Lattice constant a: theory against experiment

Fe7Mo6 (R-3m)
- calculated, DFT (LDA): 4.652 Å
- experiment: 4.754 Å (μ, X-ray diffraction)
- experiment: 4.76 Å (hR13, hexagonal axes)
- experiment: 4.757 Å (diffraction)

YbHCl (P4/nmm)
- calculated, DFT-HSE06: 3.844 Å
- experiment: 3.855 Å (powder, Guinier X-ray diffraction)
- experiment: 3.856 Å (PbFCl type (matlockite), single crystal, single-crystal X-ray diffraction)

Cs2TeO3 (P321)
- calculated, DFT-r2SCAN: 6.797 Å
- calculated, DFT-PBEsol: 6.756 Å
- experiment: 6.79 Å

hexagonal BaVS3 (P63/mmc)
- calculated, DFT-PBE: 6.722 Å
- experiment: 6.713 Å (hexagonal, 300 K, synchrotron powder XRD)
- experiment: 6.72 Å (hexagonal, 298 K)

H3OBr (R3m)
- calculated, HSE06+D3: 5.036 Å
- calculated, r²SCAN+D3(BJ): 5.033 Å
- experiment: 5.058 Å (single crystal, 91 K, hexagonal axes, X-ray diffraction)

AuMn (Pm-3m)
- calculated, DFT-PBEsol: 3.137 Å
- calculated, DFT (LDA): 3.091 Å
- experiment: 3.255 Å (β, CsCl type)

V2GaC (P63/mmc)
- calculated, DFT-r2SCAN: 2.917 Å
- experiment: 2.93 Å (MAX phase)
- experiment: 2.937 Å (295 K, powder XRD)

pyrargyrite (Ag3SbS3)
- calculated, DFT (LDA): 10.44 Å
- calculated, DFT-PBEsol: 10.64 Å
- experiment: 11.047 Å
- experiment: 11.052 Å (pyrargyrite)
- experiment: 11.058 Å (298 K)
- experiment: 11.02 Å (pyrargyrite)

RbNdO2 (R-3m)
- calculated, DFT-PBEsol: 3.581 Å
- experiment: 3.638 Å (diffraction)

Pd2HgSe3 (P-3m1)
- calculated, DFT-PBE: 7.473 Å
- experiment: 7.31 Å (powder diffraction)

Cs2PdHgCl6 (I4/mmm)
- calculated, DFT-r2SCAN: 7.491 Å
- calculated, DFT-HSE06: 7.583 Å
- calculated, DFT-PBE: 7.661 Å
- experiment: 7.432 Å (diffraction)

LaPd5 (P6/mmm)
- calculated, DFT-r2SCAN: 5.348 Å
- calculated, DFT (LDA): 5.257 Å
- calculated, DFT-PBE: 5.381 Å
- calculated, DFT-PBEsol: 5.299 Å
- experiment: 5.3 Å (diffraction)

15R-ZnS (R3m)
- calculated, DFT-PBE: 3.849 Å
- calculated, DFT-r2SCAN: 3.808 Å
- calculated, DFT-HSE06: 3.835 Å
- calculated, DFT-PBEsol: 3.787 Å
- experiment: 3.82 Å (15R, hexagonal axes)
- experiment: 3.822 Å (SiC-type polytype, c = 46.79 A)

Zr5Ga3 (P63/mcm)
- calculated, DFT-r2SCAN: 8.098 Å
- experiment: 8.075 Å (D8_8)

YAgTe2 (P-421m)
- calculated, DFT-r2SCAN: 7.16 Å
- calculated, DFT-PBEsol: 6.923 Å
- experiment: 7.126 Å
- experiment: 7.14 Å
- experiment: 7.149 Å (low-temperature tetragonal, powder XRD)

Nowotny–Juza LiZnP
- calculated, DFT-PBE: 5.749 Å
- calculated, DFT-r2SCAN: 5.703 Å
- calculated, DFT-PBEsol: 5.674 Å
- calculated, r²SCANh: 5.705 Å
- calculated, r²SCAN+D4: 5.683 Å
- calculated, DFT-HSE06: 5.73 Å
- calculated, DFT (LDA): 5.599 Å
- calculated, PBE0: 5.725 Å
- experiment: 5.78 Å (antifluorite type)
- experiment: 5.765 Å
- experiment: 5.76 Å (filled zincblende)
- experiment: 5.779 Å (experimental value quoted from Pearson's Handbook)